DFT-LDA run on ilmenite CdSnO3 (R-3), -1.5% uniaxial strain along [11-20] finished: calculated smallest direct gap = 1.098 eV; vs measured: unstrained CdSnO3 (ilmenite, R-3): band gap = 3.07 eV
sX-LDA run on Mg7CdO8 (R-3m) finished: calculated smallest direct gap = 3.893 eV
HSE06 hybrid DFT run on TiSiC2 (P3m1) finished: calculated smallest direct gap = 1.744 eV
HSE06 hybrid DFT run on PtO (P42/mmc) finished: calculated smallest direct gap = 0.973 eV
DFT-LDA run on CsLiCu2Br4 (I222) finished: calculated smallest direct gap = 2.662 eV
SCAN0 run on Al3P2Sb (I-4m2), +2% uniaxial strain along [001] finished: calculated smallest direct gap = 2.717 eV
HSE06 hybrid DFT run on Ba2SnF6 (Immm) finished: calculated smallest direct gap = 5.694 eV
DFT-LDA run on fluorite-type SnO2 (Fm-3m) finished: calculated smallest direct gap = 1.774 eV; vs measured: SnO2 (rutile, P42/mnm): band gap = 3.8 eV (powder, UV-vis-NIR diffuse reflectance)